[HSE06] TlAgSe₂ [P3̄1m, no. 162]: volume = 28.2 Å³ per atom [lab value: volume = 28.01 Å³/atom (diffraction)]